## Rb3K3OTe2 (Fmm2)
HSE results
V/N: 37 Å³ per atom

## ZrSi5C6 (R3)
r²SCAN results
V/N: 11 Å³ per atom

## Pd7Co (I4/mmm)
GGA-PBEsol results
V/N: 14 Å³ per atom

## Sn2Sr (P-3m1)
vdW-DF2 results
V/N: 37 Å³ per atom

## Ba3SrTaNbO9 (P3m1)
r2SCAN+D3(BJ) results
V/N: 15 Å³ per atom

## Ga2Ca3O6 (I4/mmm), at a pressure of 9 GPa
r2SCAN+D3(BJ)-ATM results
V/N: 11 Å³ per atom

## AuSbO4 (I-4)
GGA-PBEsol results
V/N: 15 Å³ per atom

## B3PAsSb (P3m1), at a pressure of 4 GPa
PET-MAD-S 1.6 (machine-learned potential) results
V/N: 14 Å³ per atom

## GaInMn6C2 (Fm-3m), ε_[001] = -1%, uniaxial
GGA-PBEsol results
V/N: 11 Å³ per atom

## SnPS3 (R-3)
DFT-LDA results
V/N: 23 Å³ per atom
expt.: SnPS3 (P21/c): volume = 22.66 Å³/atom (diffraction)

## InGaAl2N4 (I-42m), -2.4% biaxial strain in the (001) plane
mBEEF results
V/N: 11 Å³ per atom

## Al2MgSe4 (I-42m), +1.5% (001) biaxial strain
TM results
V/N: 25 Å³ per atom

## Ta4W3Nb2 (P-3m1)
GGA-PBEsol results
V/N: 17 Å³ per atom

## Bi3AsS3Te3 (Pm)
r2SCAN+D3(BJ)-ATM results
V/N: 29 Å³ per atom

## ilmenite-type NaNbO3 (R-3)
GGA-PBEsol results
V/N: 13 Å³ per atom
expt.: volume = 12.83 Å³/atom (diffraction)

## Sr3Ca3PbS8 (R-3m)
r²SCAN results
V/N: 27 Å³ per atom

## Sn2NiLaGe (I4mm)
r²SCAN results
V/N: 22 Å³ per atom

## TiCu3LiTe4 (P-43m)
rev-vdW-DF2 results
V/N: 25 Å³ per atom

## Ti4NiAl (I422)
r²SCAN results
V/N: 16 Å³ per atom

## TaVGe2Si2 (C2/m)
GGA-PBEsol results
V/N: 14 Å³ per atom

## PtAuAg2 (R3m)
r²SCAN results
V/N: 17 Å³ per atom

## Zr3SeS5 (R3), -1% (0001) biaxial strain
DFT-LDA results
V/N: 21 Å³ per atom

## AlAgRb2Cl6 (Fm-3m)
vdW-DF2 results
V/N: 27 Å³ per atom

## GaMnSi (I4/mmm)
HSE results
V/N: 13 Å³ per atom